First-principles data

Task: estimate the PET-OMAD-S (machine-learned potential) result for α-tantalum hemicarbide (at p = 6 GPa).
Answer: arithmetic mean of the Voigt and Reuss shear moduli 118.4 GPa, Hill-averaged Young's modulus 308.2 GPa, c11 463.3 GPa, c12 134.3 GPa, c13 169.7 GPa and c33 462.2 GPa

Q: What does PET-OMAD-S (machine-learned potential) give for rhombohedral aluminum carbide in R3̄m, No. 166 (at p = 20 GPa)?
A: The arithmetic mean of the Voigt and Reuss shear moduli is 117.8 GPa, the Hill-averaged Young's modulus is 303.0 GPa, the c11 is 406.1 GPa, the c12 is 214.0 GPa, the c13 is 102.4 GPa and the c33 is 473.8 GPa.

Q: What does PBEsol give for C in Fd-3m (at 4 GPa)?
A: The arithmetic mean of the Voigt and Reuss shear moduli is 534.2 GPa, the Hill-averaged Young's modulus is 1159 GPa, the c11 is 1089 GPa, the c12 is 153.3 GPa and the c44 is 583.6 GPa.
Experiment gives C (diamond, Fd-3m) at ambient pressure a shear modulus of 536 GPa (treated as isotropic solid), a Young's modulus of 1000 GPa (type IIa), a C11 of 1076 GPa (single crystal, 298 K, adiabatic), a C12 of 125 GPa (single crystal, 298 K, adiabatic) and a C44 of 576 GPa (single crystal, 298 K, adiabatic).

Q: What does PET-OMat-S+D3(BJ) (machine-learned potential) give for tetragonal B₄PAsSb₂ in I4̄2m, No. 121?
A: The arithmetic mean of the Voigt and Reuss shear moduli is 99.53 GPa, the Hill-averaged Young's modulus is 233.6 GPa, the c11 is 221.5 GPa, the c12 is 63.70 GPa, the c13 is 69.49 GPa and the c33 is 224.4 GPa.

Task: estimate the PBEsol result for rock salt potassium fluoride.
Answer: arithmetic mean of the Voigt and Reuss shear moduli 18.44 GPa, Hill-averaged Young's modulus 46.91 GPa, c11 72.75 GPa, c12 15.08 GPa and c44 13.56 GPa
Experiment gives KF (Fm-3m) a shear modulus of 16 GPa, a Young's modulus of 41 GPa, a C11 of 65.6 GPa (NaCl type, single crystal, 298 K), a C12 of 15 GPa (rocksalt) and a C44 of 12.3 GPa (rocksalt, low-temperature limit).

Task: estimate the SevenNet-0 (machine-learned potential) result for tetragonal HfMoTi₂N₄ (hafnium molybdenum titanium nitride) in P4mm, No. 99.
Answer: arithmetic mean of the Voigt and Reuss shear moduli 84.19 GPa, Hill-averaged Young's modulus 228.3 GPa, c11 418.4 GPa, c12 296.6 GPa, c13 145.2 GPa and c33 397.1 GPa

Q: What does PBEsol give for cubic Na₃AgBr₄ (sodium silver bromide) in Pm3̄m, No. 221?
A: The arithmetic mean of the Voigt and Reuss shear moduli is 12.64 GPa, the Hill-averaged Young's modulus is 33.14 GPa, the maximum zone-centre vibrational frequency of the computational cell is 170.7 cm^-1, the energy of mixing ΔE_mix (reference states: AgBr and NaBr, both in space group Fm3̄m) is 6.018 meV/atom, the isotropic Poisson ratio (VRH) is 0.310 and the speed of sound (longitudinal, polycrystalline) is 3.326 km s⁻¹.

Q: What does PBE give for antifluorite sodium sulphide in Fm3̄m, No. 225?
A: The arithmetic mean of the Voigt and Reuss shear moduli is 18.17 GPa, the Hill-averaged Young's modulus is 44.90 GPa, the c11 is 54.22 GPa, the c12 is 15.32 GPa, the c44 is 17.36 GPa and the maximum zone-centre vibrational frequency of the computational cell is 241.1 cm^-1.
As measured, it has a C11 of 81.4 GPa (antifluorite), a C12 of 33.4 GPa (antifluorite) and a C44 of 21.3 GPa (antifluorite).

Task: estimate the PET-OMAD-S (machine-learned potential) result for Li in Fm-3m.
Answer: arithmetic mean of the Voigt and Reuss shear moduli 6.42 GPa, Hill-averaged Young's modulus 16.61 GPa, structural energy difference ΔE relative to the bcc phase -5.69 meV/atom and isotropic Poisson ratio (VRH) 0.294
When Li (Im-3m) is measured, the Young's modulus is 7.82 GPa (acoustic pulse-echo) and the Poisson's ratio is 0.35 (298 K, Hill average of elastic constants measured by nanoindentation). When Li (β (bcc, A2), Im-3m) is measured, the shear modulus is 4.2 GPa.

Q: What does r2SCAN give for rhombohedral RbO₃Cl in R3m, No. 160?
A: The arithmetic mean of the Voigt and Reuss shear moduli is 12.32 GPa, the Hill-averaged Young's modulus is 31.05 GPa, the c11 is 44.10 GPa, the c12 is 14.50 GPa and the c13 is 15.18 GPa.

Q: What does PBEsol give for rutile tin dioxide (biaxially strained by -3% in the (001) plane)?
A: The arithmetic mean of the Voigt and Reuss shear moduli is 88.09 GPa, the Hill-averaged Young's modulus is 234.4 GPa, the c11 is 268.3 GPa, the c12 is 217.7 GPa and the c13 is 178.5 GPa.
Experimentally, unstrained SnO2 (P42/mnm) has a shear modulus of 101.7 GPa, a Young's modulus of 230 GPa (typical, dense ceramic), a C11 of 262 GPa (single crystal, ultrasonic pulse superposition), a C12 of 177.2 GPa (single crystal) and a C13 of 155.5 GPa (single crystal).

Task: estimate the MACE-MPA-0 (machine-learned potential) result for cubic Ni-Ga compound NiGa in Pm3̄m, No. 221 (at the lattice parameters of RuGa).
Answer: arithmetic mean of the Voigt and Reuss shear moduli 11.46 GPa, Hill-averaged Young's modulus 32.61 GPa, c11 73.23 GPa, c12 69.04 GPa, c44 28.91 GPa and isotropic Poisson ratio (VRH) 0.423

Q: What does PBEsol give for Ba2MoWO8 in I-4?
A: The arithmetic mean of the Voigt and Reuss shear moduli is 25.15 GPa, the Hill-averaged Young's modulus is 66.64 GPa, the maximum zone-centre vibrational frequency of the computational cell is 918.5 cm^-1, the energy of mixing ΔE_mix (reference states: BaMoO₄ and BaWO₄, both in space group I41/a) is 0.189 meV/atom, the isotropic Poisson ratio (VRH) is 0.325 and the speed of sound (longitudinal, polycrystalline) is 4.103 km s⁻¹.

Task: estimate the PET-OMAD-S (machine-learned potential) result for trigonal Ca-Mg-Bi compound CaMg₂Bi₂ in P3̄m1, No. 164.
Answer: arithmetic mean of the Voigt and Reuss shear moduli 23.87 GPa, Hill-averaged Young's modulus 58.47 GPa, c11 68.32 GPa, c12 22.65 GPa, c13 19.00 GPa and c33 61.59 GPa

Task: estimate the CHGNet 0.3.0 (machine-learned potential) result for Ru2Pt in P-3m1.
Answer: arithmetic mean of the Voigt and Reuss shear moduli 67.05 GPa, Hill-averaged Young's modulus 185.2 GPa, c11 371.4 GPa, c12 218.7 GPa, c13 194.7 GPa and c33 383.6 GPa

Task: estimate the PET-OMAD-S (machine-learned potential) result for rhombohedral NbSiC₂ in R3m, No. 160.
Answer: arithmetic mean of the Voigt and Reuss shear moduli 76.48 GPa, Hill-averaged Young's modulus 203.1 GPa, c11 332.0 GPa, c12 104.7 GPa, c13 132.1 GPa and c33 370.9 GPa

Q: What does PET-MAD-S 1.6 (machine-learned potential) give for Ti2AgAl in P3m1?
A: The arithmetic mean of the Voigt and Reuss shear moduli is 19.89 GPa, the Hill-averaged Young's modulus is 55.61 GPa, the c11 is 103.6 GPa, the c12 is 88.44 GPa, the c13 is 62.80 GPa and the c33 is 193.1 GPa.

Q: What does PET-MAD-S 1.6 (machine-learned potential) give for tetragonal K₂MgI₄ (potassium magnesium iodide) in I4/mmm, No. 139?
A: The arithmetic mean of the Voigt and Reuss shear moduli is 6.76 GPa, the Hill-averaged Young's modulus is 17.52 GPa, the c11 is 27.46 GPa, the c12 is 5.30 GPa, the c13 is 9.16 GPa and the c33 is 26.42 GPa.

Task: estimate the PBEsol result for Cu2InGaO4 in R-3m.
Answer: arithmetic mean of the Voigt and Reuss shear moduli 43.33 GPa, Hill-averaged Young's modulus 118.2 GPa, c11 187.3 GPa, c12 86.59 GPa and c13 110.9 GPa

Task: estimate the PBE result for rock salt calcium sulfide.
Answer: arithmetic mean of the Voigt and Reuss shear moduli 39.41 GPa, Hill-averaged Young's modulus 96.12 GPa, c11 123.6 GPa, c12 23.88 GPa and c44 33.65 GPa

Task: estimate the PBEsol result for tetragonal BaPbSe₂ (barium lead selenide) in P4/mmm, No. 123.
Answer: arithmetic mean of the Voigt and Reuss shear moduli 22.69 GPa, Hill-averaged Young's modulus 58.31 GPa, maximum zone-centre vibrational frequency of the computational cell 152.9 cm^-1, isotropic Poisson ratio (VRH) 0.285, speed of sound (longitudinal, polycrystalline) 3.398 km s⁻¹ and transverse elastic wave velocity in the polycrystal 1.863 km s⁻¹

Q: What does PET-OMAD-S (machine-learned potential) give for tetragonal Rh-Cu-Al compound RhCuAl₂ in P4/mmm, No. 123?
A: The arithmetic mean of the Voigt and Reuss shear moduli is 64.08 GPa, the Hill-averaged Young's modulus is 168.7 GPa, the c11 is 211.8 GPa, the c12 is 117.9 GPa, the c13 is 136.1 GPa and the c33 is 178.0 GPa.

Task: estimate the PBEsol result for cubic ZrPtGe (zirconium platinum germanide) in F4̄3m, No. 216 (-3% uniaxial strain parallel to [110]).
Answer: arithmetic mean of the Voigt and Reuss shear moduli 65.26 GPa, Hill-averaged Young's modulus 173.1 GPa, strain energy 9.718 meV/atom, applied uniaxial stress (σ > 0 for tension) -5.235 GPa and isotropic Poisson ratio (VRH) 0.326

Task: estimate the PBEsol result for rhombohedral ScIn₂GaN₄ (scandium indium gallium nitride) in R3̄m, No. 166.
Answer: arithmetic mean of the Voigt and Reuss shear moduli 107.2 GPa, Hill-averaged Young's modulus 272.2 GPa, c11 356.3 GPa, c12 139.1 GPa and c13 99.07 GPa

Task: estimate the MACE-MPA-0 (machine-learned potential) result for TaPt2Al in P4/mmm.
Answer: arithmetic mean of the Voigt and Reuss shear moduli 83.30 GPa, Hill-averaged Young's modulus 222.8 GPa, c11 296.8 GPa, c12 177.6 GPa, c13 196.6 GPa and c33 329.2 GPa

Task: estimate the PBEsol result for tetragonal Ca₂MoWO₈ (calcium molybdenum tungsten oxide) in I4̄, No. 82.
Answer: arithmetic mean of the Voigt and Reuss shear moduli 33.64 GPa, Hill-averaged Young's modulus 88.77 GPa, maximum zone-centre vibrational frequency of the computational cell 902.5 cm^-1, energy of mixing ΔE_mix (reference states: CaMoO₄ and CaWO₄, both in space group I41/a) 0.193 meV/atom, isotropic Poisson ratio (VRH) 0.320 and speed of sound (longitudinal, polycrystalline) 4.906 km s⁻¹

Q: What does PET-OMAD-S (machine-learned potential) give for Au in Fm-3m?
A: The arithmetic mean of the Voigt and Reuss shear moduli is 17.57 GPa, the Hill-averaged Young's modulus is 50.86 GPa, the c11 is 176.6 GPa, the c12 is 152.9 GPa, the c44 is 22.93 GPa and the isotropic Poisson ratio (VRH) is 0.447.
In the lab, Au (Fm-3m) shows a shear modulus of 27.6 GPa, a Young's modulus of 80 GPa (fcc, 293 K), a C11 of 186 GPa (single crystal, 298 K, adiabatic), a C12 of 157 GPa (fcc, single crystal, 298 K), a C44 of 42 GPa (fcc, 298 K) and a Poisson's ratio of 0.42 (fcc).

Task: estimate the PET-OMAD-S (machine-learned potential) result for defect chalcopyrite cadmium gallium telluride.
Answer: arithmetic mean of the Voigt and Reuss shear moduli 17.72 GPa, Hill-averaged Young's modulus 44.20 GPa, c11 42.25 GPa, c12 18.06 GPa, c13 24.01 GPa and c33 48.52 GPa

Task: estimate the PET-OMAD-S (machine-learned potential) result for cubic Ag-Rh compound AgRh₃ in Pm3̄m, No. 221.
Answer: arithmetic mean of the Voigt and Reuss shear moduli 98.81 GPa, Hill-averaged Young's modulus 259.4 GPa, maximum zone-centre vibrational frequency of the computational cell 231.9 cm^-1, ΔE_mix vs. Fm3̄m Rh and Fm3̄m Ag 303.1 meV/atom, isotropic Poisson ratio (VRH) 0.313 and speed of sound (longitudinal, polycrystalline) 5.452 km s⁻¹

Task: estimate the PET-OMat-S (machine-learned potential) result for rhombohedral PtSnO₂ (platinum tin oxide) in R3̄m, No. 166.
Answer: arithmetic mean of the Voigt and Reuss shear moduli 20.43 GPa, Hill-averaged Young's modulus 57.74 GPa, c11 113.3 GPa, c12 82.92 GPa, c13 113.0 GPa and c33 278.2 GPa

Task: estimate the PBEsol result for TiMoN2 in Imm2 (-0.8% biaxial strain in the (001) plane).
Answer: arithmetic mean of the Voigt and Reuss shear moduli 261.9 GPa, Hill-averaged Young's modulus 632.5 GPa, strain energy 3.451 meV/atom, mean in-plane stress (negative in compression) -6.818 GPa, isotropic Poisson ratio (VRH) 0.207 and speed of sound (longitudinal, polycrystalline) 9.703 km s⁻¹

Q: What does PBEsol give for InGaN2 in P-4m2?
A: The arithmetic mean of the Voigt and Reuss shear moduli is 73.93 GPa, the Hill-averaged Young's modulus is 191.9 GPa, the c11 is 282.4 GPa, the c12 is 60.35 GPa and the c13 is 130.2 GPa.